Computed values

1. AlSb, biaxial ε∥ = +0.8%, (001) plane: PBEsol volume per atom 29.4 Å³ per atom [observed: unstrained AlSb (F-43m): volume 28.86 Å³/atom (diffraction)]
2. Ni2GeSi (P21), -1.6% biaxial strain in the (001) plane: PBE N(E) within ~0.2 eV of EF 0.372 states/eV per atom
3. Sc2ZnSiO6 (P21/c): SevenNet-0+D3(BJ) (machine-learned potential) volume per atom 9.8 Å³ per atom
4. WMo3Te8 (Imm2): rVV10 calculated energy gap 0.72 eV
5. ordered Sn0.5Ge0.5O2 (P2_1/c, No. 14): rigid-ion Morse (force field) volume per atom 10.6 Å³ per atom
6. In2Ga3AsN4 (P1, No. 1), under uniaxial strain of +2.4% in the [001] direction: PET-MAD-S 1.6 (machine-learned potential) ΔE vs. the undeformed cell 4.757 meV atom⁻¹, uniaxial tensile stress (negative in compression) 4.367 GPa
7. BaPbHfZrO6 (Pmmm): PBEsol formation enthalpy -3.01 eV atom⁻¹
8. MgSnSeTe (P-6m2, No. 187), at 1 GPa: LDA N(E) within ~0.2 eV of EF 0.523 states/eV per atom
9. ScNbO4 (P21/c): PBE formation enthalpy -2.93 eV atom⁻¹
10. WMoO6 (P4cc): PBEsol volume per atom 13.5 Å³ per atom
11. MnCoPtNi (Pmm2, No. 25): PET-OMat-S (machine-learned potential) formation enthalpy -0.07 eV atom⁻¹
12. PbZnS2 (R3m, No. 160): optB88-vdW formation enthalpy -0.66 eV atom⁻¹